DFT results

When Bi2Se2Te (I4/mmm) is calculated with SG4, the mean atomic volume is 29.0 A^3/atom. In the lab, Bi2Se2Te (R-3m) shows a volume of 29.43 Å³/atom (diffraction). When Al2PBi (I-42d, tetragonal) is calculated with DFT-PBEsol, the polycrystalline shear modulus in the Voigt-Reuss-Hill approximation is 32.63 GPa, the Young's modulus E in the Hill approximation is 83.29 GPa, the elastic tensor component C11 is 92.08 GPa, the elastic tensor component C12 is 45.73 GPa and the elastic tensor component C13 is 48.39 GPa. When LiNi2P2 (I4/mmm, tetragonal) (+1.5% biaxial strain in the (001) plane) is calculated with DFT-r2SCAN, the D(E) averaged from about 0.2 eV below to about 0.2 eV above E_F is 0.478 states/eV per atom, the E_strained − E_unstrained is 3.559 meV atom⁻¹ and the ⟨σ_∥⟩ (tension positive) is 3.023 GPa. We ran DFT (LDA) on Ti2WNi (Fm-3m) (+0.5% uniaxial strain along [001]) and found that its mean atomic volume is 13.9 A^3/atom. We ran DFT-PBEsol on Al3P2As (P3m1, trigonal) (+1.5% biaxial strain in the (0001) plane) and found that its mean atomic volume is 21.7 A^3/atom. When CaRh2TlPb (I4mm, tetragonal) (at 5 GPa) is calculated with OFR2, the D(E) averaged from about 0.2 eV below to about 0.2 eV above E_F is 0.425 states/eV per atom. We ran DFT (LDA) on Zr3SiO (Cmcm, orthorhombic) (remark: doubtful: it includes the strain energy of another functional's geometry) and found that its formation energy is -1.72 eV per atom. When Li2CdSnBr6 (R3, rhombohedral) (-1.5% biaxial strain in the (10-10) plane) is calculated with DFT-r2SCAN (remark: without LO-TO splitting), the top zone-centre optical mode is 239 cm^-1. We ran DFT-HSE06 on beta-Sn (I4_1/amd, tetragonal) (-0.5% uniaxial strain along [001]) (remark: without LO-TO splitting) and found that its top zone-centre optical mode is 127 cm^-1. Measurements on Sn (β-Sn, I41/amd) find a highest zone-centre phonon of 126.6 cm⁻¹ (Γ5 mode, zero-pressure value of fit to pressure data, Raman spectroscopy). When WAlS4 (Cmmm, orthorhombic) is calculated with DFT-r2SCAN, the density ρ is 4.926 g/cm³, the mean nearest-neighbour (NN) spacing is 2.352 Å, the cell length a is 7.914 Å, the unit cell dimension b is 8.429 Å, the c-axis length is 3.427 Å and the average nearest-neighbor distance at the 3-coordinate S site is 2.393 Å. We ran SevenNet-l3i5 (machine-learned potential) on ordered Hg0.4Zn0.6S (R3m, rhombohedral) and found that its frequency of the lowest Γ-point optical mode (negative values denote imaginary frequencies) is 24.46 cm^-1. We ran DFT-HSE06 on ordered SrRu2GeAs0.5P0.5 (Amm2, orthorhombic) (remark: without LO-TO splitting) and found that its top zone-centre optical mode is 394 cm^-1. When YSc5AlN7 (R3m) (-3% uniaxial strain along [1-100], other dimensions held) is calculated with MACE-MPA-0 (machine-learned potential), the E_strained − E_unstrained is 13.17 meV atom⁻¹ and the uniaxial normal stress (compression negative) is -12.60 GPa. When Sc2Se3 (R-3c) is calculated with DFT (LDA), the frequency of the lowest Γ-point optical mode (negative values denote imaginary frequencies) is 72.64 cm^-1. When Ge3TiO8 (Pmmm, orthorhombic) is calculated with DFT-PBEsol, the frequency of the lowest Γ-point optical mode (negative values denote imaginary frequencies) is 109.2 cm^-1, the κ_l,avg (300 K) is 23.12 W/m·K and the lattice thermal conductivity (κ_xx + κ_yy + κ_zz)/3 at 300 K with one isotope per element is 23.77 W/m·K. When Sn3S2SeTe3 (R3, rhombohedral) is calculated with rev-vdW-DF2 (remark: doubtful: it relaxed to a cell whose proportions differ from the given one's by over 8%), the calculated band gap E_g is 0.00 eV. We ran DFT-PBEsol on Ba3Sr3AsP2Br3 (Cm, monoclinic) and found that its v_t (polycrystal) is 2.007 km/s and its θ_D from the mean sound velocity is 205.7 K. We ran SCAN on Sn2TeSe5S (Cm, monoclinic) and found that its electron band mass is 0.43 m_e. We ran HSE03 on ScO2 (P-1, triclinic) (+3% uniaxial strain along [001]) and found that its calculated band gap E_g is 0.00 eV. When TaNi2P2 (P-3m1, trigonal) is calculated with DFT-r2SCAN, the bulk resistivity at room temperature is 22.6 μΩ·cm. When Ta3Te (Pm-3n) is calculated with DFT-PBEsol, the Poisson's ratio (Hill) is 0.296, the aggregate compressional wave velocity V_P is 4.530 km/s, the v_t (polycrystal) is 2.438 km/s and the θ_D from the mean sound velocity is 309.2 K. We ran DFT-r2SCAN on ordered Mg0.5Cd0.5Te (P-4m2, tetragonal) (at 1 GPa) and found that its cell length a is 4.575 Å, its c-axis length is 6.429 Å, its density ρ is 4.837 g/cm³, its mean nearest-neighbour (NN) spacing is 2.784 Å, its shortest center-to-vertex distance in the Mg coordination polyhedron is 2.771 Å and its distance from Mg to its farthest first-shell neighbor is 2.771 Å. We ran DFT-HSE06 on LaMnAsO6 (P312, trigonal) and found that its formation energy is -2.19 eV per atom. We ran optB88-vdW on ordered HfSb0.75As0.25Bi (I4mm, tetragonal) and found that its mean atomic volume is 26.7 A^3/atom. When CaMo2O5 (P2_1/m, monoclinic) (+3% biaxial strain in the (100) plane, other dimensions held) is calculated with DFT (LDA), the D(E) averaged from about 0.4 eV below to about 0.4 eV above E_F is 0.452 states/eV per atom. We ran DD-r2SCANH on Cs2RbInF6 (R-3, rhombohedral) and found that its calculated smallest direct gap is 11.23 eV. When half-Heusler ZrPtSn (+3% uniaxial strain along [001]) is calculated with PET-OMAD-S (machine-learned potential), the frequency of the lowest Γ-point optical mode (negative values denote imaginary frequencies) is 157.8 cm^-1. When MnFeB2 (Imm2, orthorhombic) is calculated with DFT-r2SCAN, the v_t (polycrystal) is 5.010 km/s and the θ_D from the mean sound velocity is 817.2 K. We ran DFT-HSE06 on BeZnGe2As4 (I-42m, tetragonal) and found that its calculated smallest direct gap is 0.712 eV and its direction-averaged hole mass m_h (harmonic mean) is 0.142 m_e. We ran DFT-HSE06 on Au4Zn2Al (I4/mmm) (remark: doubtful: it includes the strain energy of another functional's geometry) and found that its formation energy is -0.23 eV per atom. We ran DFT-HSE06 on ThSi2-type YSi2 (I41/amd) (+1.5% biaxial strain in the (110) plane) and found that its frequency of the lowest Γ-point optical mode (negative values denote imaginary frequencies) is 94.48 cm^-1. We ran r2SCAN+SOC on Mg4Zn2In (R-3m, rhombohedral) and found that its D(E) averaged from about 0.2 eV below to about 0.2 eV above E_F is 0.359 states/eV per atom.